anti-NiAs-type CrH by LAK → elastic constant C33 159 GPa, elastic constant C44 91.3 GPa, elastic constant C66 87.9 GPa
BiCu3S3 (P212121) by DFT (LDA) (remark: it relaxed far from the starting structure) → lattice constant a 6.206 Å, lattice constant b 7.352 Å, lattice constant c 10.406 Å; vs measured: a = 6.716, b = 7.723, c = 10.395 Å (diffraction, on the paper's own axes)
MnAl2O4 spinel (Fd-3m) by B3LYP → elastic constant C33 270 GPa, elastic constant C44 115 GPa, elastic constant C66 115 GPa; vs measured: C44 = 124.9 GPa (single crystal, Brillouin scattering)
CrB-type PrNi by vdW-DF2 → formation energy -0.45 eV/atom; vs measured: formation enthalpy = -56.19 kJ/mol (powder, high-temperature direct synthesis calorimetry)
full-Heusler Pd2HfGa by RPBE → formation energy -0.70 eV/atom
ZnSc2S4 thiospinel by PBE0 → lattice constant a 10.504 Å; vs measured: a = 10.481 Å (cubic spinel, powder X-ray diffraction)
cotunnite-type CaH2 by DFT-r2SCAN → cohesive energy 2.92 eV per atom; vs measured: cohesive energy = 2.75 eV per atom
KInSe2 (potassium indium selenide) (No. 15), geometry: r2SCAN-rVV10 by PBE0 → theoretical least direct gap 3.19 eV; vs measured: KInSe2 (C2/c): band gap = 2.71 eV (film, UV/visible spectroscopy)
rutile TiO2 by DFT-r2SCAN → isotropic shear modulus 119 GPa, isotropic Young's modulus 305 GPa, elastic constant C11 288 GPa, elastic constant C12 197 GPa, elastic constant C66 236 GPa; vs measured: shear modulus = 115 GPa (rutile, isotropic average), Young's modulus = 283 GPa (rutile, ceramic), C11 = 273 GPa (rutile, single crystal, 293 K), C12 = 176 GPa (rutile, single crystal, 293 K), C66 = 194.77 GPa (rutile, single crystal, 298 K)
BaEr2ZnO5 (barium erbium zinc oxide) (No. 62) by r2SCAN+rVV10 → lattice constant a 12.179 Å, lattice constant b 5.644 Å, lattice constant c 6.967 Å; vs measured: a = 7.045, b = 12.298, c = 5.694 Å (orthorhombic green phase (BaY2CuO5 type), (Pbnm setting, x-ray powder Rietveld refinement, on the paper's own axes)
K2CuIn3Se6 (C2/c) by DFT-HSE06 → theoretical least direct gap 1.83 eV
intermetallic ScAg2 (No. 139) by r2SCAN+rVV10 → formation energy -0.29 eV/atom
MgFe2O4 (Imma) by DFT (LDA) → bulk modulus 175 GPa; vs measured: MgFe2O4 (spinel, Fd-3m): bulk modulus = 170.5 GPa (300 K, powder XRD equation of state)
cubic BAs (No. 216), based on the r2SCAN crystal structure by PBE0 → theoretical least direct gap 4.77 eV; vs measured: smallest direct gap = 4.12 eV (298 K, ellipsometry)
CeS (cerium sulfide) (No. 225) by vdW-DF3-opt2 → formation energy -2.13 eV/atom; vs measured: formation enthalpy = -468 kJ/mol (298 K, solution calorimetry)
rock-salt SrSe by DFT-HSE06 (remark: of the electrons alone, at long wavelengths) → refractive index 2.15, birefringence 0.000; vs measured: refractive index = 2.22 (at 589 nm)